Simulation summary

Formula  Space group  Theory  Cell volume per atom [A^3/atom]  experimental value
delta-TiH2  -  DFT-PBE  7.2  volume = 7.25 Å³/atom (diffraction)
Na3TiF8  Cmcm  DFT-r2SCAN  13.3  -